Calculated properties

compound, symmetry, case, functional, remark, result, expt.
cubic LaB₆, "Pm3̄m, #221", -, DFT (LDA), -, DOS near EF (about ±0.4 eV) 0.121 states/eV per atom, -
monoclinic ordered Sc₀.₅Al₀.₅BN₂, "Pm, #6", -, GW (G0W0 from PBE), -, theoretical band gap Eg 3.6 eV, -
triclinic ordered Ga₀.₅Al₀.₅As, "P1, #1", "Pb_Al defect (site 1 of 3), 1 in 6", revTPSS, -, theoretical largest eigenvalue gap in the neighborhood of the Fermi level 0.201 eV; theoretical energy gap between occupied and unoccupied states 0.000 eV, -
trigonal ordered CdS₀.₅Te₀.₅ (112̄0), "P3m1, #156", 6.5 Å film, DFT-HSE06, -, valence band maximum below the vacuum level 6.1 eV, -
Ta3Ge4Si2, C2, "(001) surface, 20.0 Å film", DFT-PBEsol, -, average nearest-neighbour interatomic distance 2.599 Å; slab thickness between the outermost nuclei 18.41 Å; shortest interatomic distance d_min 2.544 Å, -
WSi₂, -, "(001) film, about 12 Å thick, with As for the outermost Si", RPBE, -, WF 4.7 eV, -
Ba2Pb2Hf2ZrTiO12, Fmmm, -, DFT-PBEsol, -, ρ 8.317 g/cm^3; average nearest-neighbour interatomic distance 2.194 Å; lattice parameter a 8.191 Å; lattice constant b 11.58 Å; length of lattice vector c 11.60 Å; average distance from Zr to its 6 nearest neighbors 2.077 Å, -
Lu2TaNbO8, P2, -, DFT-PBE, -, hole conductivity effective mass (directional harmonic mean) 1.958 mₑ, -
Si4H, -, "sheet, with F for the outermost H", DFT-PBEsol, -, average nearest-neighbour interatomic distance 2.058 Å; z_max − z_min of the atomic positions 13.48 Å; dNN between a substituted site and the rest of the film 1.627 Å, -
trigonal Al₂GaB₃N₃P₃, "P31m, #157", -, DFT-PBE, -, compression modulus 161 GPa, -
GeSi7, Pmm2, "Sn substituting for Ge, 1 in 4", DFT-PBEsol, -, lattice parameter a 3.880 Å; lattice constant b 7.758 Å; length of lattice vector c 5.487 Å; mean distance between the dopant and its 4 nearest neighbours 2.538 Å; change in cell volume per atom 1.495 %, -
α-PbO2-type SnO₂ (001), "Pbcn, #60", 13.1 Å film, HSE06@PBE, -, theoretical minimum direct energy gap 2.105 eV, "SnO2 (Pbcn): band gap 3.74 eV (film, optical transmission)"
trigonal ordered CdSe₀.₅Te₀.₅, "P3m1, #156", "Sb_Se defect, 1 in 9", PET-OMAD-S+D3(BJ) (machine-learned potential), -, substitution energy E_sub 1.7 eV, -
orthorhombic TaVO₄, "Cmmm, #65", "neutral Va_O defect (next to 2 Ta and 1 V), 24-atom cell, from the pure elements", DFT-PBEsol, -, formation energy 6.2 eV, -
In3GaAlP5, Imm2, -, SevenNet-0 (machine-learned potential), -, Debye temperature ΘD from the average sound velocity 304.7 K, -
monoclinic ordered Hf₀.₇₅Zr₀.₂₅S₂, "P2/m, #10", -, PBE+D3(BJ), -, average volume per atom 22 Å^3/atom, -
orthorhombic ordered Hf₀.₅Zr₀.₅O₂ (010), "Pmmn, #59", 3.6 Å film, DFT-PBE, -, conduction band minimum below the vacuum level 2.6 eV, -
Nowotny–Juza LiMgAs, -, -, DFT-PBE, -, average volume per atom 20 Å^3/atom, -
ZrTi3Si8, Cm, "neutral Zr-on-Ti antisite (site 1 of 2), 24-atom cell", DFT-PBEsol, -, DOS near EF (about ±0.4 eV) 0.268 states/eV per atom, -
O3-type NaCrS2, R-3m, "I substituting for S, 1 in 14", r2SCAN+rVV10, doubtful: it includes the strain energy of another functional's geometry, substitution energy E_sub 1.9 eV, -
elpasolite Cs₂AgInCl₆, -, -, RPBE, -, theoretical band gap Eg 1.2 eV, -
rhombohedral NiSO, "R3m, #160", "sheet, 2 layers", rev-vdW-DF2, doubtful, WF 5.6 eV, -
monoclinic HfO2, P21/c, "neutral Hf vacancy, 24-atom cell", DFT-PBE, -, mean outward NN displacement Δr around the defect 0.182 Å; maximum atomic displacement in the host lattice 0.321 Å, -
trigonal Ir₂ZnSi₂ (0001), "P3̄m1, #164", 5.5 Å film, rev-vdW-DF2, -, WF 5.3 eV, -